Simulation summary

Calculations on hexagonal ordered InGa0.5Al0.5O3 [P-6m2, no. 187] with HSE06@PBE yield a theoretical smallest direct gap of 3.787 eV.
With HSE06@PBE, we obtain for monoclinic Al5GaP5Sb [Cm, no. 8] (with the lattice vectors of GaAl5P5As) a theoretical smallest direct gap of 1.480 eV.
Calculations on BiScO3 [R3m] (at 5 GPa) with GW (G0W0@PBEsol) yield a theoretical smallest direct gap of 4.439 eV.
Calculations on a sheet of BiI3 with WC yield a theoretical smallest direct gap of 2.652 eV.
When MnPS1.5Se1.5 (alloy, layered rhombohedral, MnPSe3 type, R-3) is measured, the ordered moment is 4.37 μB (for Mn, 15 K, neutron magnetic PDF). Calculations on rhombohedral ordered MnPS1.5Se1.5 [R3, no. 146] with HSE06 yield a theoretical smallest direct gap of 2.591 eV and a maximum site-projected spin moment of 4.475 μB.
Calculations on monoclinic ordered Sn0.5Ge0.5Se0.25S0.5Te0.25 [Pm, no. 6] with PBE0@PBE yield a theoretical smallest direct gap of 1.570 eV.
Calculations on a 2D sheet of ordered W0.25Mo0.75O3 (-2% in-plane biaxial strain) with PBE yield a theoretical smallest direct gap of 2.315 eV.
With HSE06, we obtain for trigonal ordered Mg0.25Cd0.5Zn0.25O [P3m1, no. 156] (+2.4% biaxial strain parallel to (10-10)) a theoretical smallest direct gap of 1.423 eV.